Q: What does DFT-r2SCAN give for IrCu8 (I4/mmm) (-1.5% uniaxial strain along [110]) (remark: without LO-TO splitting)?
A: The highest-frequency Γ mode without LO–TO splitting is 245 1/cm.

Q: What does DFT-r2SCAN give for Zr₂TiRh₉ (P3̄m1) (remark: without LO-TO splitting)?
A: The highest-frequency Γ mode without LO–TO splitting is 238 1/cm.

Task: estimate the DFT (LDA) result for CaAsN (P21/m) (remark: without LO-TO splitting).
Answer: highest-frequency Γ mode without LO–TO splitting 729 1/cm

Task: estimate the PET-OMAD-S (machine-learned potential) result for Hf₂NbMo₃ (R3̄m) (remark: without LO-TO splitting).
Answer: highest-frequency Γ mode without LO–TO splitting 322 1/cm

Q: What does DFT-PBEsol give for In₄AlGaN₆ (Pm) ([100] axis strained by +2%, remaining dimensions unchanged) (remark: without LO-TO splitting)?
A: The highest-frequency Γ mode without LO–TO splitting is 650 1/cm.

Task: estimate the r2SCAN+rVV10 result for Zr₂S₂SeTe (P3m1) (remark: without LO-TO splitting).
Answer: highest-frequency Γ mode without LO–TO splitting 319 1/cm

Task: estimate the PET-OMAD-S (machine-learned potential) result for GaAl₄As₂N₃ (C2) (remark: without LO-TO splitting).
Answer: highest-frequency Γ mode without LO–TO splitting 630 1/cm

In the lab, MoS2 (P63/mmc) at ambient pressure shows a highest zone-centre phonon of 470 cm⁻¹ (300 K, infrared reflectivity).
Task: estimate the rev-vdW-DF2 result for 3R-MoS₂ (R3m) (external pressure of 2 GPa) (remark: without LO-TO splitting).
Answer: highest-frequency Γ mode without LO–TO splitting 460 1/cm

Experiment gives CuInS2 (I-42d) a highest zone-centre phonon of 328 cm⁻¹ (infrared spectroscopy).
Q: What does DFT (LDA) give for CuAu-type CuInS₂ (remark: without LO-TO splitting)?
A: The highest-frequency Γ mode without LO–TO splitting is 315 1/cm.

Task: estimate the SevenNet-0 (machine-learned potential) result for CrNi₂ (Cmcm) (remark: without LO-TO splitting).
Answer: highest-frequency Γ mode without LO–TO splitting 290 1/cm

Task: estimate the AM05 result for LiCo₂Si (Fm3̄m) (remark: without LO-TO splitting).
Answer: highest-frequency Γ mode without LO–TO splitting 561 1/cm

As measured, Se (chain-structured selenium, P3121) has a highest zone-centre phonon of 236 cm⁻¹ (powder, Raman spectroscopy).
Task: estimate the PET-MAD-S 1.6+D3(BJ) (machine-learned potential) result for Se (C2/m) (remark: without LO-TO splitting).
Answer: highest-frequency Γ mode without LO–TO splitting 364 1/cm